First-principles data

Q: What does PET-OMat-S (machine-learned potential) give for Ni2LiNaO4 (space group C2/m) (remark: without LO-TO splitting)?
A: The top zone-centre optical mode is 592 cm^-1.

Q: What does Stillinger-Weber (force field) give for CdHgSTe (space group R3m) (remark: without LO-TO splitting)?
A: The top zone-centre optical mode is 347 cm^-1.

Task: estimate the MACE-MPA-0 (machine-learned potential) result for rock-salt RbCl (space group Fm-3m) (remark: without LO-TO splitting).
Answer: top zone-centre optical mode 98 cm^-1
As measured, RbCl (Fm-3m) has a highest zone-centre phonon of 118 cm⁻¹ (film, far-infrared transmission).

Q: What does DFT-PBEsol give for nickeline (NiAs) (under 10 GPa) (remark: without LO-TO splitting)?
A: The top zone-centre optical mode is 332 cm^-1.